| Compound | Space group | System | measured | Functional | Remark | Result |
|---|---|---|---|---|---|---|
| C6H6Cl6FeO9Ru2 | P-1 | at 0.5 GPa | - | DFT-HSE06 | - | largest spin moment on one atom 3.551 μB |
| AlNbO4 | P21212 | +1% biaxial strain in the (100) plane | - | GW (G₀W₀@r2SCAN) | - | computed smallest direct gap 4.168 eV |
| TiAlCo₂ | #123 | - | TiAlCo2 (Fm-3m): ordered moment 0.35 μB (for Co) | LAK | doubtful | density of states within about 0.2 eV of the Fermi level 0.265 states/eV per atom; mean Fermi velocity 4.480 10⁵ m/s; spin polarisation near the Fermi level 96.80 %; largest spin moment on one atom 1.013 μB |
| CsScMgF₆ | #149 | - | - | DFT-PBEsol | - | formation energy -3.60 eV/atom |
| RuTi₂O₆ | #149 | -0.75% biaxial strain parallel to (0001) | - | PET-OMat-S (machine-learned potential) | - | volume 10.5 Å³/atom |
| Pb5GeO8 | P-1 | - | - | rev-vdW-DF2 | - | volume 16.3 Å³/atom |
| Hf₆MnAsP | #174 | spin-paired calculation | - | DFT-r2SCAN | doubtful: it includes the strain energy of another functional's geometry | energy relative to the ferromagnetic start 216.0 meV per Mn atom |
| Sn₂STe | #123 | - | - | r2SCAN+rVV10 | - | energy relative to the Amm2 structure 43.48 meV/atom |
| LiHg₂TlTe₄ | #121 | - | - | DFT (LDA) | - | formation energy -0.29 eV/atom |
| Mn2Pt10AsP | I4/mmm | spins alternating (101) planes | - | TPSS | - | density of states within about 0.4 eV of the Fermi level 0.565 states/eV per atom; largest spin moment on one atom 3.962 μB |
| Ta4IrCd3 | Pmmm | - | - | r2SCAN+rVV10 | - | computed band gap 0.00 eV |
| Sc₄Te₃Se | #225 | - | - | DFT-PBEsol | - | formation energy -1.25 eV/atom |
| Cu₂PtAl₃ | #123 | - | - | DFT-PBEsol | - | bulk modulus 148 GPa |
| Ce₂HfO₆ | #164 | uniaxial [0001] strain of -3%, laterally clamped | - | DFT-PBEsol | doubtful | electron effective mass 4.02 m_e |
| La₂Fe₂SiGe₃ | #6 | - | - | DFT-HSE06 | - | computed band gap 0.00 eV |
| SnO | Pmn21 | +6.75% shear strain between [100] and [001] | - | r2SCAN+D3(BJ) | - | hole mass (harmonic mean over directions) 0.724 m_e; energy relative to the unstrained cell 7.737 meV/atom; shear stress 1.914 GPa |
| Ni4AgSe8 | F-43m | - | - | DFT-r2SCAN | - | density of states within about 0.4 eV of the Fermi level 0.546 states/eV per atom |
| Ni4In2SnSb | Pm | on the lattice of Cu4In2SnSb | - | DFT-PBEsol | - | density of states within about 0.2 eV of the Fermi level 0.599 states/eV per atom |
| In5C3N | P63mc | - | - | DFT-PBEsol | - | formation energy 0.77 eV/atom |
| Al₄Te₄BrClI₂ | #1 | - | - | r2SCAN+D3(BJ) | - | electron effective mass 0.36 m_e |
| C7H13Cl2N | P212121 | at 1 GPa | C7H13Cl2N (P212121): a = 8.312, b = 9.493, c = 11.608 Å (293 K, diffraction, on the paper's own axes) | r2SCAN+D3(BJ) | doubtful: two programs disagree under rVV10 | lattice constant b 9.215 Å; change in volume -6.352 % |
| α-ferric oxide | #167 | sheared by +1.12% between the [112̄0] and [0001] axes | - | DFT-r2SCAN | - | mean distance to the nearest neighbour 1.964 Å; shortest distance from Fe to its first shell of neighbours 1.962 Å; longest distance from Fe to its first shell of neighbours 2.138 Å |
| Zn₅HgSSe₅ | #146 | cell parameters taken from Cd₅HgSSe₅ | - | M05-2X | - | computed band gap 3.65 eV |
| YCo | P63/mmc | - | - | DFT-HSE06 | - | density of states within about 0.2 eV of the Fermi level 0.469 states/eV per atom; spin polarisation near the Fermi level -9.78 %; largest spin moment on one atom 1.669 μB |
| Y₄SiO₈ | #12 | - | - | mBJ | - | electron effective mass 1.52 m_e |
| NaAlSe2 | I-42d | -0.8% uniaxial strain along [110] | - | HSE06+BSE | - | refractive index at 589 nm with excitons 2.442 |
| Mo2Zr2S5Te3 | P3m1 | on the lattice of Mo2W2S5Te3 | - | HISS | - | computed band gap 0.00 eV |
| TiRh2Al5 | Cm | - | - | TM | doubtful: it includes the strain energy of another functional's geometry | formation energy -0.51 eV/atom |
| ScSb3Se4TeS | Pm | at 1.5 GPa | - | HSE06+D3 | - | computed smallest direct gap 0.886 eV |
| BaAg₂SnSe₃Te | #1 | -1% biaxial strain parallel to (001) | - | DFT-PBEsol | - | volume 28.1 Å³/atom |
| Pu₂InSi | #123 | - | - | DFT (LDA) | not the ground state | density of states within about 0.4 eV of the Fermi level 2.295 states/eV per atom; highest zone-centre vibration of the computed cell 220.8 cm⁻¹; largest spin moment on one atom 4.950 μB |
| Lu3ScO6 | R-3 | - | - | SevenNet-0 (machine-learned potential) | - | lowest optical phonon at the zone centre (negative if imaginary) 81.61 cm⁻¹ |